Q: What does r2SCAN give for MnCu$_3$As$_2$ (P4/nmm)?
A: The crystal density is 7.55 g/cm^3, the E$_{coh}$ is 3.56 eV/atom and the electronic DOS g(E$_F$) is 0.235 per eV per atom.

Q: What does r2SCAN give for the (11-1) surface of NaLaMgTeO6 (P21)?
A: The specific surface energy is 1.2 J/m2.

Q: What does r2SCAN give for LiIrGaAl (F-43m)?
A: The volume per atom is 14 A^3/atom.

Task: estimate the r2SCAN result for the (11-20) surface plane of BaCdOTe (R3m).
Answer: non-dissociative H$_2$ adsorption energy with the r2SCAN functional -0.08 eV

Q: What does HSE06 give for ZnInGeAs$_3$ (Cm)?
A: The calculated minimum direct band gap is 0.31 eV and the calculated band gap with SOC is 0.24 eV.

Task: estimate the r2SCAN result for BeS (Cc).
Answer: volume per atom 15 A^3/atom

Task: estimate the PBEsol result for TiInB (P-6m2).
Answer: rigidity modulus 63 GPa and Young's modulus of elasticity 163 GPa

Q: What does r2SCAN give for EuZn$_7$Ni$_8$(CN)$_{32}$ (I-42m)?
A: The formation energy per atom is 0.1 eV/atom.

Task: estimate the r2SCANh result for Ag$_{24}$PdS$_7$Br$_8$ (P-1).
Answer: net magnetization 0.0 μB per atom

Q: What does r2SCAN+rVV10 give for the (100) surface of Ag2SnTe2Se (Cmc21)?
A: The valence band maximum below the vacuum level is 5.1 eV.

Task: estimate the r2SCAN result for the (010) surface plane of BaCu$_4$Ag (Cmmm).
Answer: vacuum work function 2.6 eV

Task: estimate the r2SCAN result for the (110) surface of TlRh2O4 (Fd-3m).
Answer: specific surface energy 0.9 J/m2

Q: What does r2SCAN give for KTa$_9$Nb$_4$Bi$_2$ (P4/nmm)?
A: The formation energy per atom is 0.0 eV/atom.

Q: What does r2SCAN give for Hg$_5$Ta$_2$Te$_2$S$_2$ (P-3m1) (remark: the magnetic order is undecided)?
A: The net magnetization is 0.1 μB per atom.

Task: estimate the r2SCAN+U result for FeThO3 (Pnma).
Answer: volume per atom 13 A^3/atom

Q: What does PBEsol give for TaPt (Pmma)?
A: The crystal density is 19.58 g/cm^3, the energy relative to the most stable decomposition products is 18 meV per atom and the electronic DOS g(E$_F$) is 0.79 per eV per atom.

Q: What does r2SCAN+rVV10 give for PbHg10TcSe4S8 (P1)?
A: The volume per atom is 24 A^3/atom.

Task: estimate the r2SCAN+rVV10 result for Mg(OH)F (R-3m).
Answer: volume per atom 9 A^3/atom
In experiments on Mg(OH)F (Pnma), the volume is 9.10 Å³/atom (diffraction).

Task: estimate the RPBE result for the (001) surface plane of NiCu$_2$Au$_5$ (P4/mmm).
Answer: RPBE ΔE$_{ads}$(*H) 0.25 eV, RPBE ΔE$_{ads}$(*S) -0.04 eV and RPBE adsorption energy of H relative to that of S 0.29 eV

Task: estimate the r2SCAN result for SiO$_2$ (C2/m).
Answer: rigidity modulus 19 GPa and Young's modulus of elasticity 50 GPa
As measured, SiO2 (amorphous, fused quartz) has a shear modulus of 31 GPa (293 K) and a Young's modulus of 73 GPa.

Q: What does r2SCAN give for the (331) surface plane of zinc-blende CoN?
A: The specific surface energy is 1.5 J/m2.

Task: estimate the r2SCAN+rVV10 result for OsPt$_2$Sb$_2$As$_2$Te$_2$ (Pca2$_1$).
Answer: formation energy per atom -0.4 eV/atom

Q: What does r2SCAN give for the (110) surface of Ca2Pd9Hg (P4/mmm)?
A: The vacuum work function is 4.0 eV.

Q: What does r2SCAN give for V$_2$MnB$_2$ (P4/mbm)?
A: The bulk modulus is 297 GPa.

Q: What does r2SCAN give for Y17Zr20N40 (R3m)?
A: The formation energy per atom is -1.9 eV/atom.

Task: estimate the r2SCAN+rVV10 result for the (210) surface of perovskite CsCaH3 (Pm-3m).
Answer: specific surface energy 0.6 J/m2

Task: estimate the the study of doping limits (r2SCAN+rVV10, against HSE06's band edges) result for MgIn4ON4 (Cmc21).
Answer: p-type dopability limit above the valence band edge 0.33 eV and n-type Fermi-level limit below E$_C$ -1.73 eV

Q: What does r2SCAN give for Hf$_2$Ta$_3$C$_5$ (C2/m)?
A: The formation energy per atom is -0.9 eV/atom.

Q: What does r2SCAN give for Ba4Ge3O10 (C2)?
A: The rigidity modulus is 26 GPa and the Young's modulus of elasticity is 67 GPa.

Task: estimate the r2SCAN+U result for Sr$_2$Ca$_4$Mn$_5$TiO$_{18}$ (P-3).
Answer: volume per atom 11 A^3/atom

Q: What does r2SCAN give for ScW$_2$N$_4$ (P-3m1)?
A: The formation energy per atom is -0.8 eV/atom.

Task: estimate the r2SCAN+rVV10 result for SnO2 (Pnma).
Answer: formation energy per atom -1.8 eV/atom
As measured, SnO2 (rutile, P42/mnm) has a formation enthalpy of -138.8 kcal/mol.